According to PBEsol+DMFT, the (110) surface of AlCoIrMn (space group F$\bar{4}$3m, no. 216) (film 10.3 angstroms in thickness) has a calculated band gap of 0.00 eV.

According to HSE12s, the (010) surface of CoZr$_2$S$_4$ (space group Cm, no. 8) (film 5.4 angstroms in thickness) (remark: doubtful: the gap is so narrow that the bands may be crossed or inverted) has a calculated band gap of 0.07 eV.

According to HISS, a thin (110)-oriented layer of Pd$_2$Pt$_3$ (roughly 8 Å in thickness, a {100} face of the cubic parent, outermost palladium substituted with gold) has a calculated band gap of 0.00 eV.

At the HSE06 level, Fe$_2$NbTi$_3$ (space group P4/mmm, no. 123) shows a calculated band gap of 0.00 eV.

According to HSE06, the (11-20) surface of LaPtPdIn (space group R3m) (4.6 Å film) has a calculated band gap of 0.00 eV.

As measured, YVO3 (Pnma) has a band gap of 1.7 eV (perovskite, single crystal, RIXS at O K edge). At the r2SCAN level, YVO3 (space group Pnma) shows a calculated band gap of 0.26 eV.

At the WC level, InRuZr$_6$Si (space group P$\bar{6}$, no. 174) shows a calculated band gap of 0.00 eV.

At the HSE06 level, the (101) surface of Y4AgZn (space group P4/mmm) (10.2 Å film) shows a calculated band gap of 0.00 eV.